DFT results

formula & space group & method & mean atomic volume [Å³/atom] & expt. \\
\hline
La$_{6}$MoSe$_{12}$ & R$\bar{3}$ & hybrid DFT (HSE06) & 29.8 & - \\
Cs$_{2}$KRbTe$_{2}$ & P$\bar{4}$m2 & MACE-MPA-0 (machine-learned potential) & 54.4 & - \\
CaZn7S5Se3 & P3m1 & DFT (PBEsol) & 21.4 & - \\
MnFeInGa & Pmmm & DFT (PBEsol) & 14.3 & - \\
ZrGeTe & P4/nmm & DFT (PBEsol) & 21.1 & volume 21.42 Å³/atom (diffraction) \\
Zn2ScNO2 & Cmc21 & DFT (r2SCAN) & 12.4 & - \\
PdAuCuSn2 & P3m1 & BEEF-vdW & 20.1 & - \\
Ga$_{2}$AlIn$_{2}$As$_{5}$ & R3m & hybrid DFT (HSE06) & 25.1 & - \\